Computed values

When orthorhombic Ir3B2 (Imma, No. 74) (ε_[001] = -0.5%, uniaxial) is calculated with r²SCAN, the computed band gap Eg is 0.0 eV.
We ran GGA-PBEsol on Ni2PbGa2 (P63/mmc) and found that its mean density of states in a window of roughly ±0.2 eV centred on EF is 0.411 states/eV per atom, its elastic stiffness constant C11 is 139.4 GPa, its elastic stiffness constant C12 is 92.08 GPa, its elastic stiffness constant C13 is 89.88 GPa, its elastic stiffness constant C33 is 164.2 GPa and its elastic stiffness constant C44 is 70.42 GPa.
When rhombohedral ordered W0.5Mo0.5SSe (R3m, No. 160) is calculated with LDA (remark: doubtful: it includes the strain energy of another functional's geometry), the ΔEf is -0.8 eV atom⁻¹.
We ran MS1 on tetragonal Ag2Cu2O3 (I41/amd, No. 141) (remark: doubtful) and found that its magnetic moment per atom is 0.0 μ_B/atom.
We ran rev-vdW-DF2 on trigonal YScAu2Sn2 (P3m1, No. 156) and found that its V/N is 22 Å³/atom.
We ran r²SCAN on trigonal CsNO2 (P3121, No. 152) and found that its unit-cell edge length a is 5.924 Å, its c is 7.892 Å, its calculated density is 3.716 g/cc and its mean nearest-neighbour distance is 1.721 Å. Experimentally, it has a = 5.867, c = 7.83 Å (neutron powder diffraction). Experimentally, CsNO2 (cubic, Pm-3m) has a density of 3.5 g/cm³.
We ran PET-OMat-S (machine-learned potential) on Au6InSn (Cmmm) and found that its V/N is 20 Å³/atom.
When tetragonal Li2MnGeSe4 (I-42m, No. 121) is calculated with HSE, the V/N is 24 Å³/atom.